At the r²SCAN level, Sc$_5$Hf$_5$Ge$_6$ in Amm2, #38 shows a volume of 19.2 Å³/atom.
At the rev-vdW-DF2 level, LiBa$_2$Ge in R3m, #160 shows a volume of 40.2 Å³/atom.
According to r²SCAN, titanite-type CaAlSiO$_4$F has a volume of 10.8 Å³/atom. In the lab, it shows a volume of 10.76 Å³/atom (diffraction).
According to r²SCAN, Gd$_2$Ni$_2$Pb in Cmmm, #65 has a volume of 21.2 Å³/atom.
At the r²SCAN level, olivine cobalt orthosilicate shows a volume of 10.4 Å³/atom. Experimentally, it has a volume of 10.62 Å³/atom (diffraction).
At the r2SCANh level, ZrSnO$_4$ in Cmmm, #65 shows a volume of 12.4 Å³/atom.
According to r²SCAN, Ti$_2$Ta$_5$ in I4/mmm, #139 has a volume of 17.9 Å³/atom.
According to vdW-DF-cx, Sc$_3$Al in P6$_3$/mmc, #194 has a volume of 21.0 Å³/atom.
According to r²SCAN, Ti$_5$Ru in C2/m, #12 has a volume of 16.2 Å³/atom.
According to HSE06, Li2SrSnTe4 in I-42m has a volume of 32.1 Å³/atom.
At the r²SCAN level, CsRuSe$_2$ in C2/c, #15 shows a volume of 32.5 Å³/atom.
According to r2SCAN+rVV10, wurtsalt ZnZrN2 in P3m1 has a volume of 12.2 Å³/atom.